First-principles data

| Compound | Symmetry | Case | Functional | Remark | Result | experiment |
|---|---|---|---|---|---|---|
| In<sub>2</sub>GaPAs<sub>2</sub> | P-4m2 | +1% biaxial strain in the (001) plane | PBEsol | - | average volume per atom 25.6 A^3/atom | - |
| NiPt | R-3m | -1% biaxial strain in the (0001) plane | LDA | - | near-Fermi-level density of states (DOS, window half-width ≈ 0.2 eV) 1.623 states/eV per atom; avg. Fermi velocity v<sub>F</sub> 3.160 10⁵ m/s; spin polarisation of the electronic states near the Fermi level -65.81 %; maximum local spin moment 0.754 μ_B | unstrained Ni0.5Pt0.5 (alloy, Fm-3m): ordered moment 0.28 μB (for Ni, magnetic diffuse neutron scattering) |
| AgAs<sub>3</sub> | Pm-3m | - | PET-OMat-S (machine-learned potential) | doubtful: the cell is unstable against strain in DFT | C<sub>11</sub> 52.74 GPa; C<sub>12</sub> 78.10 GPa; C<sub>44</sub> -10.87 GPa | - |
| Ba<sub>2</sub>SnTiO<sub>6</sub> | Fm-3m | +1% biaxial strain in the (001) plane | rigid-ion Morse (force field) | - | average volume per atom 13.5 A^3/atom | - |
| Sb<sub>2</sub>O<sub>3</sub> | Fdd2 | - | PBE | doubtful | average volume per atom 26.8 A^3/atom | Sb2O3 (Fd-3m): volume 17.34 Å³/atom (diffraction) |
| SrPbCl<sub>4</sub> | R-3m | +4.5% uniaxial strain along [11-20] | PBE | - | c-axis lattice parameter 23.90 angstrom; ρ<sub>calc</sub> 4.083 g/cm³; mean nearest-neighbor separation 3.010 angstrom; shortest Cl nearest-neighbour distance 3.007 angstrom; distance from Cl to its farthest first-shell neighbor 3.126 angstrom; mean transverse normal strain -1.549 % | - |
| HfTi<sub>2</sub>C<sub>3</sub> | C2/m | +1% uniaxial strain along [100] | PBE | - | average volume per atom 11.1 A^3/atom | - |
| BiSbSe<sub>3</sub> | - | freestanding sheet, +4.8% biaxial strain in its plane | LDA | - | lowest ω<sub>opt</sub>(Γ) (< 0 if imaginary) 46.44 cm^-1 | - |
| Bi<sub>3</sub>SbS<sub>3</sub>Te<sub>3</sub> | R3m | - | SevenNet-0+D3(BJ) (machine-learned potential) | - | average volume per atom 28.4 A^3/atom | - |
| ordered W<sub>0.5</sub>Mo<sub>0.5</sub>Te<sub>2</sub> | - | freestanding sheet | r2SCAN | - | E<sub>vac</sub> − E<sub>CBM</sub> 3.64 eV | - |
| ordered In<sub>0.8</sub>Al<sub>0.2</sub>As | R3m | - | PBEsol | - | formation energy -0.22 eV atom⁻¹ | - |
| Nb<sub>7</sub>V | P2/m | +2.4% uniaxial strain along [010] | PBEsol | - | near-Fermi-level density of states (DOS, window half-width ≈ 0.2 eV) 1.494 states/eV per atom; strain energy per atom 1.612 meV/atom; axial stress under uniaxial loading (tensile positive) 1.061 GPa | - |
| CuInAsCl | I2<sub>1</sub>2<sub>1</sub>2<sub>1</sub> | +1.2% biaxial strain in the (001) plane | PBEsol | doubtful | near-Fermi-level density of states (DOS, window half-width ≈ 0.2 eV) 0.015 states/eV per atom | - |
| Na3V6O13 | C2/m | - | r2SCAN | - | maximum local spin moment 1.520 μ_B | - |
| Bi<sub>4</sub>AsO<sub>4</sub>Br | C2/m | - | PBE | - | unit-cell parameter a 12.93 angstrom; unit-cell edge length b 3.931 angstrom; c-axis lattice parameter 8.140 angstrom; ρ<sub>calc</sub> 8.729 g/cm³; mean nearest-neighbor separation 2.443 angstrom; lattice parameter β (conventional cell) 104.0 ° | - |
| BiTaC<sub>2</sub> | P3m1 | - | PBE | - | near-Fermi-level density of states (DOS, window half-width ≈ 0.2 eV) 0.348 states/eV per atom | - |
| SbBN2 | P-62m | - | rev-vdW-DF2 | - | average volume per atom 12.2 A^3/atom | - |
| ZrTi3O8 | Cm | +3% biaxial strain in the (010) plane, other dimensions held | SevenNet-0+D3(BJ) (machine-learned potential) | - | strain energy per atom 22.86 meV/atom; average in-plane normal stress (+ tensile, − compressive) 9.059 GPa | - |
| SiGe | Imm2 | -1.5% biaxial strain in the (100) plane | PBEsol | - | distance from Ge to its farthest first-shell neighbor 2.435 angstrom; strain along the (100) plane normal 0.818 % | - |
| ordered Mg<sub>0.5</sub>Zn<sub>0.5</sub>O | R-3m | -1.5% biaxial strain in the (0001) plane | GW (G0W0@PBEsol) | - | calculated minimum vertical band gap 5.104 eV | Mg0.5Zn0.5O (alloy, P63mc): band gap 4.5 eV (film) |
| LiBS<sub>2</sub> | I-42d | - | PBEsol | - | direction-averaged hole mass m<sub>h</sub> (harmonic mean) 0.479 m_0 | - |
| WS2 | P63/mmc | +2.4% biaxial strain in the (0001) plane | optB88-vdW | without LO-TO splitting | highest Γ-point phonon frequency 413 cm^-1 | WS2 (P63/mmc): highest zone-centre phonon 438 cm⁻¹ (at 300 K, by infrared reflectance, on a pressed pellet) |
| ordered Sn<sub>0.5</sub>Ge<sub>0.5</sub>S<sub>0.5</sub>Se<sub>0.5</sub> | Pmc2<sub>1</sub> | -1% biaxial strain in the (001) plane | rev-vdW-DF2 | - | electron band mass 0.30 m_0 | - |
| Cu2Al2Se3Te | C2 | +1.6% uniaxial strain along [100], other dimensions held | PET-OMAD-S (machine-learned potential) | - | strain energy per atom 1.776 meV/atom; axial stress under uniaxial loading (tensile positive) 1.557 GPa | - |